DFT results

Within HSE12, 1T-tin diselenide (+2.25% strain applied along the [1-100] axis) is found to have a calculated direct band gap of 1.940 eV. As measured, unstrained SnSe2 (P-3m1) has a smallest direct gap of 1.62 eV (optical measurement). K2MgGeCl6 in R-3, #148 was studied in DD-r2SCANH, where its calculated direct band gap equals 5.922 eV. NaK2Br3 in I4/mmm, #139 (same cell size and shape as NaK2Cl3) was studied in DD-r2SCANH, where its calculated direct band gap equals 7.688 eV. AlBN2 in Pmn21, #31 (-1.5% (001) biaxial strain) was studied in GLLB-SC, where its calculated direct band gap equals 7.362 eV. ordered Ga0.25Al0.75N in R3m, #160 (biaxially strained by +2% in the (0001) plane, cell otherwise fixed) was studied in GW (G0W0 from PBE), where its calculated direct band gap equals 4.272 eV. In experiments on Ga0.25Al0.75N (alloy, wurtzite, P63mc), the band gap is 5.25 eV (film, 300 K, deep-UV photoluminescence). Li2ZnGeSe4 in I-42m, #121 was studied in HSE, where its calculated direct band gap equals 2.283 eV. Experiment gives Li2ZnGeSe4 (Pc) a band gap of 2.5 eV (powder, diffuse reflectance). Within GGA-PBEsol, Ba4SeTe3 in Pmmm (at 4.5 GPa) is found to have a calculated direct band gap of 1.226 eV. Within r2SCANh, ordered Ge0.125Si0.875 in P3m1, #156 is found to have a calculated direct band gap of 1.674 eV. Within HSEsol, TiAuGa in F-43m, #216 is found to have a calculated direct band gap of 1.353 eV. ordered Cd0.75Zn0.25S0.75Te0.25 in Pm, #6 (biaxially strained by +1% in the (010) plane, cell otherwise fixed) was studied in PBEsol+SOC, where its calculated direct band gap equals 0.452 eV. Within PBEsol+SOC, RaMgAsH in P3m1, #156 is found to have a calculated direct band gap of 2.007 eV. NaY2AgSe4 in P2/m, #10 ([010] axis strained by -3%, remaining dimensions unchanged) was studied in r2SCAN0, where its calculated direct band gap equals 3.636 eV, its strain-induced change in total energy equals 8.380 meV/atom and its uniaxial stress (tension positive) equals -3.550 GPa. Within B3PW91, rubidium iodide in F-43m, #216 is found to have a calculated direct band gap of 5.376 eV. As measured, RbI (rocksalt, Fm-3m) has a band gap of 6.1 eV. Sr4Mg2BiAsSb2 in Pm, #6 was studied in HSE12s, where its calculated direct band gap equals 1.119 eV. Within GGA-PBEsol, MgCu2SnTe4 in I-42m, #121 (remark: doubtful: the gap is so narrow that the bands may be crossed or inverted) is found to have a calculated direct band gap of 0.074 eV. MgAg2SiS4 in I-4, #82 was studied in DD-RSH-CAM, where its calculated direct band gap equals 3.717 eV. CsLiGeF6 in P312, #149 (same cell size and shape as RbLiGeF6) was studied in AK13, where its calculated direct band gap equals 8.421 eV. Within HSE, KInC2O6 in R-3, #148 (+1.6% (0001) biaxial strain) is found to have a calculated direct band gap of 5.811 eV, a strain-induced change in total energy of 2.579 meV/atom and an average in-plane stress (σxx + σyy)/2 (tensile > 0) of 1.958 GPa. Within DD-RSH-CAM, Na2ZnO2 in Ibam, #72 is found to have a calculated direct band gap of 5.106 eV. Within AM05, Na2LaO6I in R-3 (+1% biaxial strain in the (11-20) plane) is found to have a calculated direct band gap of 2.872 eV. Within HSE, AlSb in F-43m (+2% biaxial strain in the (111) plane, other dimensions held) is found to have a calculated direct band gap of 1.743 eV. Measurements on unstrained AlSb (zincblende, F-43m) find a smallest direct gap of 2.22 eV. Be6S5O in P31m, #157 (+1.6% (0001) biaxial strain) was studied in HSE, where its calculated direct band gap equals 4.980 eV. Cd3InAlS6 in R3m, #160 was studied in HSE06+D3(BJ), where its calculated direct band gap equals 0.519 eV and its hole effective mass (harmonic mean over directions) equals 0.428 m_e. Within HSE, wurtzite CdSe in P63mc (-1% biaxial strain in the (11-20) plane) is found to have a calculated direct band gap of 1.577 eV. As measured, unstrained CdSe (P63mc) has a band gap of 1.8 eV (0 K). YGa3Al2N6 in P-4m2 was studied in GGA-PBEsol, where its calculated direct band gap equals 1.734 eV. CsMgBiBr6 in P312, #149 was studied in HSE, where its calculated direct band gap equals 4.437 eV. Within GGA-PBEsol, wolframite indium tantalate (+0.5% (001) biaxial strain) is found to have a calculated direct band gap of 3.817 eV. ordered Cd0.2Zn0.8Se0.8Te0.2 in Cm, #8 was studied in GGA-PBEsol, where its calculated direct band gap equals 0.807 eV. Within r2SCAN50, HgSb2S4 in C2/m, #12 is found to have a calculated direct band gap of 4.256 eV. ordered RbLiSe0.5Te0.5 in P4mm, #99 was studied in mBJ, where its calculated direct band gap equals 3.893 eV. Within rVV10, Sr2Bi2O7 in Imma (-2.4% uniaxial strain along [001]) is found to have a calculated direct band gap of 0.791 eV. ordered SnSe0.5Te0.5 in R-3m, #166 was studied in mTASK, where its calculated direct band gap equals 0.274 eV.